{"formula": "Ti2ReO6", "sg": "P42/mnm", "xc": "r2SCAN meta-GGA", "volume [Å^3/atom]": 10.6}
{"formula": "YNiBO4", "sg": "P21/m", "xc": "r2SCAN+U", "volume [Å^3/atom]": 10.2}
{"formula": "Si3S4", "sg": "I-4m2", "xc": "r2SCAN+rVV10", "volume [Å^3/atom]": 20.9}
{"formula": "Zr2AlSb2", "sg": "Cmce", "xc": "r2SCAN+rVV10", "volume [Å^3/atom]": 22.5}
{"formula": "Zr5B4", "sg": "P-6m2", "xc": "r2SCAN meta-GGA", "volume [Å^3/atom]": 14.6}
{"formula": "TiAg5Hg", "sg": "Pmma", "xc": "r2SCAN meta-GGA", "volume [Å^3/atom]": 17.8}
{"formula": "Cs2Ag2PaTe4", "sg": "C222", "xc": "r2SCAN+rVV10", "volume [Å^3/atom]": 38.2}
{"formula": "YCu3O3", "sg": "R-3c", "xc": "r2SCAN meta-GGA", "volume [Å^3/atom]": 11.3}
{"formula": "In2CrTe6", "sg": "P1", "xc": "r2SCAN+rVV10", "volume [Å^3/atom]": 32.9}
{"formula": "Mn2VS4", "sg": "P-1", "xc": "r2SCAN+rVV10", "volume [Å^3/atom]": 17.1}
{"formula": "La7B", "sg": "Cmcm", "xc": "r2SCAN meta-GGA", "volume [Å^3/atom]": 33.6}
{"formula": "YCu3O6", "sg": "C2/m", "xc": "r2SCAN meta-GGA", "volume [Å^3/atom]": 11.5}
{"formula": "Cu2TiO4", "sg": "P-1", "xc": "r2SCAN+U+rVV10", "volume [Å^3/atom]": 10.5}
{"formula": "VCr2CoAs3", "sg": "P-3m1", "xc": "r2SCAN+rVV10", "volume [Å^3/atom]": 15.1}
{"formula": "Cs3SbTe4", "sg": "I-43m", "xc": "r2SCAN+rVV10", "volume [Å^3/atom]": 46.5}
{"formula": "Fe12Co2P7", "sg": "P-6", "xc": "r2SCAN meta-GGA", "volume [Å^3/atom]": 10.9}
{"formula": "Ca4P2Se", "sg": "Cmcm", "xc": "r2SCAN meta-GGA", "volume [Å^3/atom]": 27.3}
{"formula": "VPt2Al3", "sg": "P-3m1", "xc": "r2SCAN meta-GGA", "volume [Å^3/atom]": 15.5}
{"formula": "titanium(II) telluride", "sg": "P4/nmm", "xc": "r2SCAN meta-GGA", "volume [Å^3/atom]": 23.5, "experiment": "TiTe (P63/mmc): volume = 20.34 Å³/atom (diffraction)"}
{"formula": "CaCu5O6", "sg": "P42/mmc", "xc": "r2SCAN+U", "volume [Å^3/atom]": 10.9}
{"formula": "V4MoS8", "sg": "Cm", "xc": "r2SCAN meta-GGA", "volume [Å^3/atom]": 17.1}
{"formula": "W2Co3Be", "sg": "P63/mmc", "xc": "r2SCAN meta-GGA", "volume [Å^3/atom]": 11.8}
{"formula": "TcCCl7", "sg": "P-1", "xc": "r2SCAN+rVV10", "volume [Å^3/atom]": 23.5}
{"formula": "ZrNb2O7", "sg": "P2/c", "xc": "r2SCAN+rVV10", "volume [Å^3/atom]": 12.9}
{"formula": "Fe2NiSb2", "sg": "P-6m2", "xc": "r2SCAN meta-GGA", "volume [Å^3/atom]": 16.6}
{"formula": "TaNb2Se5", "sg": "P63/mmc", "xc": "r2SCAN+rVV10", "volume [Å^3/atom]": 21.1}
{"formula": "Cu4ZrO4", "sg": "R-3m", "xc": "r2SCAN meta-GGA", "volume [Å^3/atom]": 11.7}
{"formula": "TaW2N5", "sg": "Pca21", "xc": "r2SCAN meta-GGA", "volume [Å^3/atom]": 10.6}
{"formula": "SnGe", "sg": "P21/m", "xc": "r2SCAN meta-GGA", "volume [Å^3/atom]": 28.7}
{"formula": "CuSe4S2Br2", "sg": "P-1", "xc": "r2SCAN+rVV10", "volume [Å^3/atom]": 25.2}
{"formula": "ZrMo2O5", "sg": "P-1", "xc": "r2SCAN meta-GGA", "volume [Å^3/atom]": 11.8}
{"formula": "calcium metaplumbate", "sg": "R3c", "xc": "r2SCAN+rVV10", "volume [Å^3/atom]": 14.0}